First-principles data

## rock salt GaTe in Fm-3m, no. 225, +2.25% biaxial strain in the (001) plane, other dimensions held
PBEsol results
remark: without LO-TO splitting
top optical phonon: 103 cm-1
observed: unstrained GaTe (C2/m): highest zone-centre phonon 284 cm⁻¹ (Raman scattering)

## GaAl2P3 in Immm, no. 71
PBEsol results
density of states within about 0.2 eV of the Fermi level: 0.426 states/eV per atom

## Cd2Zn4S3Te3 in P3m1, no. 156
PET-OMAD-S (machine-learned potential) results
lowest optical phonon at the zone centre (negative if imaginary): 20.73 cm⁻¹
mean lattice thermal conductivity at 300 K: 2.901 W/(m K)
lattice thermal conductivity across the c axis at 300 K: 3.400 W/(m K)
lattice thermal conductivity along the c axis at 300 K: 1.904 W/(m K)
mean lattice thermal conductivity at 300 K with a single isotope of each element: 2.956 W/(m K)

## ordered Ge0.2Si0.8 in I-4m2, no. 119, at 1.5 GPa
HSE06 results
change in volume: -1.544 %

## Cd3Mn2SeTe4 in I-4m2, no. 119
r2SCAN+rVV10 results
remark: not the ground state
hole mass (harmonic mean over directions): 0.301 m_e
largest spin moment on one atom: 4.525 μB

## KLi2VO4 in I-42m, no. 121
BLYP results
mean electronic relative permittivity: 3.135
long-wavelength refractive index (mean over directions): 1.771
birefringence (extraordinary less ordinary index): 0.041

## AgBiOTe in P4/nmm
SevenNet-l3i5 (machine-learned potential) results
elastic constant C44: 14.63 GPa
Poisson's ratio (Hill average): 0.365
longitudinal speed of sound in a polycrystal: 3.271 km/s
transverse speed of sound in a polycrystal: 1.506 km/s
elastic Debye temperature: 180.9 K

## Mg2YSbO6 in R-3, on the lattice of Mg2BiSbO6
HSE06 results
theoretical smallest direct gap: 5.364 eV

## HfSe2BrCl in P1, no. 1
r2SCAN+D3(BJ) results
energy of formation: -1.4 eV/atom

## Hf2Zr3In in P4/mmm, no. 123
HSE06 results
remark: doubtful: it includes the strain energy of another functional's geometry
energy of formation: -0.1 eV/atom

## Sc3InO6 in P-3m1, no. 164
GW (G0W0 from HSE06) results
theoretical smallest direct gap: 4.838 eV

## AgInCl4 in I-4, no. 82, at 3 GPa
r²SCAN results
theoretical smallest direct gap: 2.758 eV

## Bi2Te3 in R-3c, no. 167
PBEsol results
remark: without LO-TO splitting
top optical phonon: 125 cm-1
observed: Bi2Te3 (tetradymite, R-3m): highest zone-centre phonon 134 cm⁻¹ (Raman spectroscopy)

## Zr2TiC in P-6m2
HISS results
volume: 17 Å³/atom

## ordered SiTe0.5S1.5 in Cm, no. 8
optPBE-vdW results
remark: doubtful
hole mass (harmonic mean over directions): 2.016 m_e

## NaYO2 in P63/mmc, -2% uniaxial strain along [11-20]
BLYP results
energy relative to the unstrained cell: 3.718 meV/atom
uniaxial stress, positive in tension: -4.031 GPa

## LuInW2O8 in P-3m1, no. 164
HSE06 results
theoretical band gap: 5.3 eV

## ScGaCO in R-3m, no. 166, on the lattice of ScAlCO
LDA results
theoretical band gap: 0.5 eV

## VNbAs2P2 in Cm, no. 8
HSE06 results
theoretical band gap: 0.0 eV

## Y2PdSn in Amm2, no. 38
HSE06 results
density of states within about 0.2 eV of the Fermi level: 0.427 states/eV per atom
mean Fermi velocity: 4.214 10⁵ m/s

## CaMn2As2 in P-3m1, no. 164
PBEsol results
remark: not the ground state; without LO-TO splitting
top optical phonon: 285 cm-1

## AlB4N3P2 in Imm2
r²SCAN results
energy of formation: -0.3 eV/atom

## TaW3 in Immm, no. 71, +2% biaxial strain in the (001) plane
r2SCAN+SOC results
density of states within about 0.2 eV of the Fermi level: 0.336 states/eV per atom
mean Fermi velocity: 7.438 10⁵ m/s
energy relative to the unstrained cell: 17.90 meV/atom
mean in-plane stress, positive in tension: 8.388 GPa

## LaInF4 in C2/c, no. 15
PBEsol results
volume: 21 Å³/atom

## ordered Ga0.5Al0.5As0.75Sb0.25 in C2, no. 5, -2% biaxial strain in the (001) plane
r2SCAN+rVV10 results
volume: 23 Å³/atom

## K3AuSeS in R3c
r2SCAN+D3(BJ)-ATM results
mean electron mass: 0.47 m_e

## ordered Sr0.5Ba0.5Al in Amm2, no. 38
HSE06 results
remark: without LO-TO splitting
top optical phonon: 294 cm-1

## tetragonal LaVO4
r²SCAN results
mean lattice thermal conductivity at 300 K: 8.061 W/(m K)
lattice thermal conductivity across the c axis at 300 K: 7.140 W/(m K)
lattice thermal conductivity along the c axis at 300 K: 9.903 W/(m K)
mean lattice thermal conductivity at 300 K with a single isotope of each element: 8.068 W/(m K)

## Te2SeSO8 in Cm, no. 8
HSE06 results
energy of formation: -0.9 eV/atom

## GaAsO4 in F-43m, no. 216
PBEsol results
remark: without LO-TO splitting
top optical phonon: 1055 cm-1

## Ti4Pt3NiGe4 in R3m
PET-OMat-S (machine-learned potential) results
elastic constant C44: 56.69 GPa
Poisson's ratio (Hill average): 0.317
longitudinal speed of sound in a polycrystal: 5.057 km/s
transverse speed of sound in a polycrystal: 2.618 km/s
elastic Debye temperature: 337.6 K

## InSb
PBEsol results
remark: without LO-TO splitting
top optical phonon: 173 cm-1
observed: highest zone-centre phonon 179.6 cm⁻¹ (zincblende, 300 K, polarized micro-Raman)